Simulation summary

CrN (space group No. 194) by DFT-PBEsol => volume 7.8 Å³/atom; vs measured: CrN (Fm-3m): volume = 8.92 Å³/atom (diffraction)
Cd₂Hg₄S₃Se₃ (space group No. 8) by DFT-PBEsol => volume 27.0 Å³/atom
Mg₅ZnGa₆ (space group No. 71) by DFT-PBEsol => volume 18.0 Å³/atom
U2PN2 (space group I4/mmm) by SevenNet-l3i5 (machine-learned potential) => volume 16.4 Å³/atom
K4InBr5 (space group I4/m) by r2SCAN+D4 => volume 36.2 Å³/atom
Tl₃PO₄ (space group No. 173) by DFT-r2SCAN => volume 19.8 Å³/atom
HfTa₅Mo₆ (space group No. 71) by DFT-r2SCAN => volume 16.9 Å³/atom
Bi₂Sb₂Se₃Te₃ (space group No. 10) by r2SCAN+D3(BJ) => volume 30.9 Å³/atom
HfCu₃ (space group No. 59) by PET-OMat-S (machine-learned potential) => volume 14.1 Å³/atom
Sc₅Fe (space group No. 2) by DFT-HSE06 => volume 21.8 Å³/atom
ilmenite CoTiO₃ by rigid-ion Morse (force field) => volume 10.6 Å³/atom; vs measured: volume = 10.27 Å³/atom (diffraction)
RuIr₂Cu₂Al₄ (space group No. 119) by DFT-r2SCAN => volume 15.8 Å³/atom